At the DFT-r2SCAN level, Co4Ni3 (P63/m) shows a near-Fermi-level density of states (DOS, window half-width ≈ 0.4 eV) of 0.881 states/eV per atom, a spin polarization near EF of -67.52 % and a largest single-site spin moment (m_max) of 1.932 μ_B.

At the DFT-HSE06 level, neutral Bi on the As site in tetragonal Pd5BiAs (P4/mmm, No. 123) (supercell size: 28 atoms) shows a near-Fermi-level density of states (DOS, window half-width ≈ 0.4 eV) of 0.418 states/eV per atom.

According to DFT-r2SCAN, cubic neptunium monosulfide (Fm-3m, No. 225) has a near-Fermi-level density of states (DOS, window half-width ≈ 0.4 eV) of 1.478 states/eV per atom, a spin polarization near EF of 65.84 % and a largest single-site spin moment (m_max) of 3.638 μ_B. As measured, it has an ordered moment of 0.9 μB (for Np).

At the DFT-PBEsol level, a neutral Fe-on-Si antisite in Fe3Si (P4/mmm) (32-atom cell) shows a near-Fermi-level density of states (DOS, window half-width ≈ 0.4 eV) of 0.888 states/eV per atom, a spin polarization near EF of 17.49 %, a M_tot per cell of 35.96 μ_B and a largest single-site spin moment (m_max) of 2.499 μ_B.

According to DFT-r2SCAN, a neutral Mg vacancy (next to 4 Mg, 8 Rh and 2 Si) in Mg2Rh3Si (Cmmm) (36-atom cell) has a near-Fermi-level density of states (DOS, window half-width ≈ 0.4 eV) of 0.296 states/eV per atom.

According to DFT-PBEsol, a neutral C vacancy (next to 3 Hf and 3 Sc) in Sc3HfSn2C2 (P3m1) (32-atom cell) has a near-Fermi-level density of states (DOS, window half-width ≈ 0.4 eV) of 0.402 states/eV per atom.

According to r2SCAN+D3(BJ), monoclinic La3Y5Bi4As2Te2 (Cm, No. 8) has a near-Fermi-level density of states (DOS, window half-width ≈ 0.4 eV) of 0.319 states/eV per atom.

According to DFT-r2SCAN, a neutral vacant Ti site (site 3 of 3) in tetragonal Ti3TaRu3Co (P4mm, No. 99) (supercell size: 32 atoms) has a near-Fermi-level density of states (DOS, window half-width ≈ 0.4 eV) of 0.454 states/eV per atom, a spin polarization near EF of 35.02 %, a M_tot per cell of 5.582 μ_B and a largest single-site spin moment (m_max) of 1.570 μ_B.

According to DFT-r2SCAN, a neutral B interstitial defect in cubic Cu6InO8Cl (Fm-3m, No. 225) (supercell size: 32 atoms) has a near-Fermi-level density of states (DOS, window half-width ≈ 0.4 eV) of 0.422 states/eV per atom.

According to DFT-r2SCAN, an Ag substitutional on Mg in cubic MgLaCuGa (F-43m, No. 216) (1 in every 8 substituted) has a near-Fermi-level density of states (DOS, window half-width ≈ 0.4 eV) of 0.392 states/eV per atom.

According to DFT-r2SCAN, neutral Ni on the Co site in orthorhombic FeCo2PtNi4 (Pmmm, No. 47) (supercell size: 32 atoms) has a near-Fermi-level density of states (DOS, window half-width ≈ 0.4 eV) of 0.757 states/eV per atom, a spin polarization near EF of -63.62 %, a M_tot per cell of 39.5 μ_B and a largest single-site spin moment (m_max) of 3.075 μ_B.

At the DFT-PBEsol level, a neutral N interstitial defect in rhombohedral ordered PdIn0.75Al0.25 (R3, No. 146) (supercell size: 32 atoms) (remark: doubtful) shows a near-Fermi-level density of states (DOS, window half-width ≈ 0.4 eV) of 0.265 states/eV per atom.

According to DFT (LDA), TaNbNiSi2 (Cm) has a near-Fermi-level density of states (DOS, window half-width ≈ 0.4 eV) of 0.323 states/eV per atom.

At the DFT-PBEsol level, a nanosheet of Hf6Zr2Ti2Se19Cl shows a near-Fermi-level density of states (DOS, window half-width ≈ 0.4 eV) of 0.281 states/eV per atom.

According to HISS, a Pd substitutional on Si in hexagonal yttrium disilicide (P6/mmm, No. 191) (1 in every 16 substituted) has a near-Fermi-level density of states (DOS, window half-width ≈ 0.4 eV) of 0.361 states/eV per atom.

At the DFT-PBEsol level, Ba substituting for Sr (11-fold site) in Sr3Sn4Sb (I4/mcm) (1 in 12) shows a near-Fermi-level density of states (DOS, window half-width ≈ 0.4 eV) of 0.485 states/eV per atom.

According to HSEsol, tetragonal Hf2Ge (I4/mcm, No. 140) has a near-Fermi-level density of states (DOS, window half-width ≈ 0.4 eV) of 0.291 states/eV per atom.

At the HISS level, a Bi substitutional on Si (site 3 of 3) in cubic Fe11Si5 (Pm-3m, No. 221) (with 20% bismuth) shows a near-Fermi-level density of states (DOS, window half-width ≈ 0.4 eV) of 0.279 states/eV per atom, a spin polarization near EF of -35.19 %, a M_tot per cell of 30.69 μ_B and a largest single-site spin moment (m_max) of 3.323 μ_B.

According to LAK, hexagonal Ti4SiC2Sb (P-6m2, No. 187) has a near-Fermi-level density of states (DOS, window half-width ≈ 0.4 eV) of 0.480 states/eV per atom.

At the HSE12s level, an In substitutional on Ag in tetragonal Mo5Ag2 (I4/mmm, No. 139) (1 in every 10 substituted) (remark: doubtful: the cells may differ in a second way, such as a distortion that only some of them made, so their differences needn't come from the stated change) shows a near-Fermi-level density of states (DOS, window half-width ≈ 0.4 eV) of 0.488 states/eV per atom.

At the DFT-PBEsol level, an As substitutional on Sb in trigonal ordered Cs0.5Na0.5CdSb (P-3m1, No. 164) (1 in every 8 substituted) shows a near-Fermi-level density of states (DOS, window half-width ≈ 0.4 eV) of 0.141 states/eV per atom.

According to DFT-HSE06, a neutral Cu-on-Sc antisite (12-fold site) in Sc2Cu2Si3 (P21/m) (28-atom cell) has a near-Fermi-level density of states (DOS, window half-width ≈ 0.4 eV) of 0.176 states/eV per atom.

According to MS0, a Nb substitutional on U (10-fold site) in tetragonal U3Al2Si3 (I4cm, No. 108) (1 in every 12 substituted) has a near-Fermi-level density of states (DOS, window half-width ≈ 0.4 eV) of 1.473 states/eV per atom.

At the DFT-HSE06 level, tetragonal Sc2RhIn8 (P4/mmm, No. 123) shows a near-Fermi-level density of states (DOS, window half-width ≈ 0.4 eV) of 0.310 states/eV per atom.